Calculations on B3 zirconium monocarbide with DFT-LDA yield a shear modulus (Hill average) of 37.81 GPa, a Young's modulus (Hill average) of 105.2 GPa, an elastic constant C11 of 191.2 GPa, an elastic constant C12 of 145.0 GPa and an elastic constant C44 of 52.63 GPa. In experiments on ZrC (Fm-3m), the shear modulus is 162 GPa. In experiments on ZrC (cubic, Fm-3m), the Young's modulus is 390 GPa (300 to 700 K). With Stillinger-Weber (force field), we obtain for ordered Zn0.5Hg0.5Te (R3m, no. 160) ((0001) plane strained biaxially by +1%) (remark: without LO-TO splitting) a highest zone-center phonon of 264 cm⁻¹. With r2SCAN+rVV10, we obtain for SnPtS4 (C2/m, no. 12) a hole mass (harmonic mean over directions) of 0.531 m_e. Calculations on L12 TiCo3 (Pm-3m) with GGA-PBEsol yield a volume of 10.9 Å³ per atom. Experimentally, it has a volume of 11.80 Å³/atom (diffraction). Calculations on AgSbS2 (Pmmm) (+1.6% biaxial strain in the (001) plane) with GGA-PBEsol yield a longest distance from Sb to its first shell of neighbours of 2.696 Å and a strain normal to the (001) plane of -1.177 %. Calculations on SrCo2As2 (I4/mmm, no. 139) with GGA-PBEsol yield a density of states within about 0.2 eV of the Fermi level of 1.008 states/eV per atom. Calculations on CsCl-type cesium auride (-2.4% [001] uniaxial strain) with HSE06@PBE yield a calculated smallest direct gap of 1.913 eV. With GGA-PBEsol, we obtain for V2W3 (C2/m, no. 12) (+3.6% [001] uniaxial strain, lateral dimensions fixed) (remark: doubtful) an energy relative to the unstrained cell of 20.91 meV/atom. Calculations on CuBiNF (P3m1, no. 156) (at the lattice parameters of CuInNF) with GGA-PBEsol yield a calculated band gap of 0.00 eV. With PBE+D3(BJ), we obtain for Ga2B2N3Sb (Pmm2) a density of 5.511 g/cm³, a mean distance to the nearest neighbour of 1.800 Å, a lattice constant a of 2.753 Å, a lattice constant b of 2.992 Å, a lattice constant c of 11.88 Å and a mean distance from the Sb site to its 2 nearest neighbours of 2.420 Å. With PET-OMat-S (machine-learned potential), we obtain for copper (Fm-3m, no. 225) a shear modulus (Hill average) of 48.88 GPa, a Young's modulus (Hill average) of 131.8 GPa, an elastic constant C11 of 177.8 GPa, an elastic constant C12 of 128.8 GPa and an elastic constant C44 of 77.42 GPa. Experiment gives Cu (Fm-3m) a shear modulus of 48.3 GPa (293 K, 99.9% purity), a Young's modulus of 124 GPa (wire), a C11 of 168.4 GPa (single crystal, 300 K), a C12 of 121.4 GPa (A1, single crystal, 298 K, adiabatic) and a C44 of 75.3 GPa (fcc). Calculations on γ-germanium(IV) nitride with WC (remark: doubtful: it includes the strain energy of another functional's geometry) yield a formation energy of -0.10 eV per atom. Experiment gives Ge3N4 (phase not stated) a formation enthalpy of -15.7 kcal/mol (298 K).